tetragonal CrAu3 (space group I4/mmm) was studied in r2SCAN, where its length of lattice vector a equals 4.116 Å and its unit-cell parameter c equals 7.995 Å.
Measurements on MgY2Cu2 (P4/mbm) find a = 7.627, c = 3.741 Å (diffraction). MgY2Cu2 (space group P4/mbm) was studied in r2SCAN, where its length of lattice vector a equals 7.669 Å and its unit-cell parameter c equals 3.665 Å.
rhombohedral BaSrCuGe (space group R3m) was studied in r2SCAN, where its length of lattice vector a equals 4.391 Å, its unit-cell parameter c equals 25.57 Å, its density equals 4.214 g cm⁻³, its mean distance to the closest neighbouring atom equals 2.900 Å and its shortest nearest-neighbor distance equals 2.536 Å.
Within r2SCAN, the I_Te defect in tetragonal AgAl3As2Te2 (space group P-4m2) (1/8 substitution) is found to have a length of lattice vector a of 4.166 Å, a unit-cell parameter c of 12.39 Å, a mean distance between the dopant and its 4 nearest neighbours of 3.031 Å and a volumetric strain based on volume per atom of 1.038 %.
Within r2SCAN, tetragonal Hf2NbAl (space group P4/mmm) is found to have a length of lattice vector a of 4.427 Å and a unit-cell parameter c of 3.932 Å.
In4Al3N7 (space group Imm2) was studied in r2SCAN, where its length of lattice vector a equals 3.317 Å, its lattice constant b equals 23.60 Å, its unit-cell parameter c equals 4.705 Å, its density equals 5.755 g cm⁻³, its mean distance to the closest neighbouring atom equals 1.960 Å and its average bond length from In to its 4 closest atoms equals 2.151 Å.
The Sn_Bi defect in monoclinic Bi2Sb2SeTe5 (space group C2/m) (1/6 substitution) was studied in r²SCAN+D3(BJ), where its length of lattice vector a equals 7.409 Å, its lattice constant b equals 4.275 Å, its unit-cell parameter c equals 20.64 Å, its mean distance between the dopant and its 6 nearest neighbours equals 3.012 Å and its volumetric strain based on volume per atom equals -1.291 %.
Within PBEsol, the Si_Ga defect (next to 4 Co and 4 Fe) in tetragonal FeCo3Ga4 (space group P4/mmm) (1/16 substitution) is found to have a length of lattice vector a of 2.837 Å, a unit-cell parameter c of 11.32 Å, a mean distance between the dopant and its 8 nearest neighbours of 2.404 Å and a volumetric strain based on volume per atom of -0.718 %.
Within r2SCAN, the Cd_Pd defect in tetragonal La2Ir3PdAl4 (space group P-4m2) (1/4 substitution) is found to have a length of lattice vector a of 4.273 Å, a unit-cell parameter c of 10.51 Å, a mean distance between the dopant and its 4 nearest neighbours of 2.612 Å and a volumetric strain based on volume per atom of 0.948 %.
Within r2SCAN, tetragonal FePt2Ni (space group P4mm) is found to have a length of lattice vector a of 2.745 Å and a unit-cell parameter c of 7.143 Å.
Within r2SCAN, SrW4O12 (space group Im-3m) is found to have a length of lattice vector a of 7.683 Å.
Within PBEsol, a (11-20)-oriented slab of YPd2Sb (film thickness ~11 Å, plane indexed on the ordered lattice) is found to have a length of lattice vector a of 7.804 Å, a lattice constant b of 8.937 Å, a mean distance to the closest neighbouring atom of 2.743 Å and a geometric thickness (center to center of the outermost atoms) of 9.229 Å.